Calculated properties

NbTaC2 [#166]; GGA-PBEsol; density of states within about 0.2 eV of the Fermi level 0.359 states/eV per atom
FePt3Co2 [Pmmm]; MACE-MPA-0 (machine-learned potential); shear modulus (Hill average) 102.4 GPa; Young's modulus (Hill average) 266.7 GPa
LiPbN [#131], pressurized to 3 GPa; GGA-PBE; lattice constant a 3.789 Å; lattice constant c 6.902 Å; density 7.644 g/cm³; mean distance to the nearest neighbour 2.117 Å; shortest distance from Pb to its first shell of neighbours 2.563 Å; longest distance from Pb to its first shell of neighbours 2.563 Å
Hg4S2SeTe [P3m1]; SCAN (remark: doubtful: it includes the strain energy of another functional's geometry); formation energy -0.19 eV/atom
ZnSn3O4, free-standing 2D crystal; GGA-PBE (remark: doubtful); electron affinity 2.72 eV
Al3PAs2 [#44]; PBEsol+SOC; hole mass (harmonic mean over directions) 0.269 m_e
Cs2PbGeI6 [Fm-3m]; GGA-PBEsol; volume 44.1 Å³/atom
nickel [#225]; GGA-PBEsol; density of states within about 0.2 eV of the Fermi level 1.712 states/eV per atom; mean Fermi velocity 2.810 10⁵ m/s; spin polarisation near the Fermi level -79.49 %; largest spin moment on one atom 0.693 μB [measured: ordered moment = 0.62 μB (for Ni, neutron scattering)]
InGaSb2 [#156]; MACE-MPA-0 (machine-learned potential); elastic constant C44 19.57 GPa
SrZrZn4Sb4 [#10], +3% (001) biaxial strain, out-of-plane dimension fixed; PET-OMat-S (machine-learned potential); energy relative to the unstrained cell 13.99 meV/atom; mean in-plane stress, positive in tension 2.761 GPa
CuPt-ordered GaAlAs2, +1.5% strain applied along the [0001] axis; LDA; volume 22.8 Å³/atom
magnesium germanium arsenide [#156]; GGA-PBEsol; volume 25.1 Å³/atom
Au9InSnSb [P4mm]; r²SCAN; density of states within about 0.4 eV of the Fermi level 0.320 states/eV per atom
CdMn3Se4 [#164], pressurized to 1.5 GPa; GGA-PBEsol; magnetic moment 0.62 μB/atom
LiMnVO5 [#31]; PBE+U; magnetic moment 0.38 μB/atom
Rb5CuSe3 [#189], biaxially strained by +2% in the (11-20) plane; HSE; calculated band gap 1.23 eV
AgBPb [#194]; GGA-PBEsol; volume 18.8 Å³/atom
C40 chromium disilicide; GGA-PBEsol; volume 11.6 Å³/atom [measured: volume = 12.02 Å³/atom (diffraction)]
palladium(II) selenide [#225]; GGA-PBE; volume 18.5 Å³/atom [measured: PdSe (P42/mbc): volume = 19.50 Å³/atom (153 K, diffraction)]
W2MoSi6 [#21], biaxially strained by -1.2% in the (100) plane; r²SCAN; volume 13.1 Å³/atom
Mo3Ni [#221], in the Fe3Ni lattice; MACE-MPA-0 (machine-learned potential); shear modulus (Hill average) 144.9 GPa; Young's modulus (Hill average) 402.4 GPa; elastic constant C11 693.0 GPa; elastic constant C12 556.8 GPa; elastic constant C44 238.9 GPa; Poisson's ratio (Hill average) 0.389
Ruddlesden–Popper Sr3V2O7, under uniaxial strain of +2% in the [001] direction, other dimensions fixed; GGA-PBEsol; density of states within about 0.4 eV of the Fermi level 0.308 states/eV per atom; energy relative to the unstrained cell 3.523 meV/atom; uniaxial stress, positive in tension 4.981 GPa
IrCu3 [#166]; GGA-PBE; volume 12.9 Å³/atom
RbNbF3 [Pm-3m], +1.2% uniaxial strain along [110]; GGA-PBE; density 4.732 g/cm³; mean distance to the nearest neighbour 2.351 Å; shortest distance from Rb to its first shell of neighbours 3.043 Å; longest distance from Rb to its first shell of neighbours 3.117 Å; mean transverse strain -0.634 %